DFT results

Crystal & Symmetry & Method & Rigidity modulus [GPa] & Young's modulus E [GPa] & experiment \\
\hline
magnesium zinc telluride (Mg$_{3}$ZnTe$_{4}$) & #121 & r2SCAN+rVV10 & 15 & 41 & - \\
β-digallium triselenide & #9 & r2SCAN+rVV10 & 25 & 61 & Ga2Se3 (F-43m): Young's modulus = 60.5 GPa (Berkovich nanoindentation) \\